Formula  Symmetry  Case  lab value  Theory  Remark  Result
Y₁₀CuAu  I4/mmm  -  -  HSE06  -  calculated band gap 0.00 eV
ZrSn₂S₆  R-3  -  -  MACE-MPA-0+D3(BJ) (machine-learned potential)  -  lowest q = 0 optical phonon frequency ν_opt (minus sign if imaginary) 49.58 cm^-1
CaLaPt  Cmcm  -  -  HSE06  -  mean atomic volume 31.7 Å³ per atom
Mg₄ZnCdS₆  C2/m  -  -  r2SCAN  -  S-wave velocity of the polycrystalline material 3.633 km s⁻¹; θD^el 459.6 K
YAu2Ge2  I4/mmm  -  -  LDA  -  N(E) within ~0.2 eV of EF 0.251 states/eV per atom
Mg₂EuAs₂  P-3m1  -  -  r2SCAN  without LO-TO splitting  ω_max(Γ) 273 cm^-1
LiC₂HO₂  P-1  [100] axis strained uniaxially by -1.5%  -  PBEsol  without LO-TO splitting  ω_max(Γ) 3087 cm^-1
MgBeZn₂S₄  R3m  -  -  r2SCAN  -  electron effective mass m* 0.24 m0
LiScRhSb  F-43m  -  -  mBEEF  -  mean atomic volume 16.2 Å³ per atom
CaNiCu  Imma  -  -  PBEsol  -  bulk modulus B0 91 GPa
Y₂CSe  R-3m  -  -  SevenNet-l3i5 (machine-learned potential)  -  maximum zone-centre phonon frequency ω_max of the modelled cell 400.0 cm^-1
InN  P-6m2  -  InN (F-43m): highest zone-centre phonon 457 cm⁻¹ (film, Raman scattering)  HSE06  without LO-TO splitting  ω_max(Γ) 307 cm^-1
TiWS₂Te₂  P-6m2  -  -  r2SCAN+rVV10  -  E_form -0.75 eV/atom
Ti2ZrC3  Immm  on the lattice of Ti2VC3  -  r2SCAN  -  EPC constant λ 0.168; 300 K electron mean free path 32.62 nm
Ba₄PBiO  I4mm  +1.5% [100]/[001] shear strain  -  vdW-DF-cx  -  calculated Eg (direct) 0.756 eV
ordered Mg₀.₅Cd₀.₅O  R3m  -  -  r2SCAN  -  calculated band gap 1.22 eV
Mo₂Ru₂CoIrSi₆  Fmm2  -  -  HSE06  -  mean atomic volume 14.9 Å³ per atom
B3N2As  I-4m2  -3.6% uniaxial strain along [001], other dimensions held  -  r2SCAN  -  calculated band gap 1.25 eV
Cd₂ZnTe₃  Cmc2₁  -  -  vdW-DF2  -  hole effective mass mh* harmonically averaged over directions 0.147 m0
Ta₂NbMn₃Co₃Ga₃  Imm2  -  -  PBEsol  -  E_form -0.30 eV/atom
ordered Sn₀.₂₅Ge₀.₂₅Si₀.₅O₂  Cmmm  -  -  PBEsol  -  mean atomic volume 9.3 Å³ per atom
Nb₄WCr  P4/mmm  -  -  PBEsol  without LO-TO splitting  ω_max(Γ) 260 cm^-1
In₅N₂As₂Sb  R3m  -  -  PET-OMAD-S (machine-learned potential)  -  bulk modulus B0 64 GPa
CoIr₃Sb₄Se₄  R3  -  -  PBEsol  without LO-TO splitting  ω_max(Γ) 259 cm^-1